First-principles data

Formula  Symmetry  Theory  Theoretical E$_{gap}$ [eV]  measured
cubic BaB$_6$  Pm-3m  HSE06+D3  0.31  -
NaYbS2  R-3m  r2SCAN+rVV10  0.00  optical gap 2.7 eV (roughly, at an unstated temperature, by optical absorption)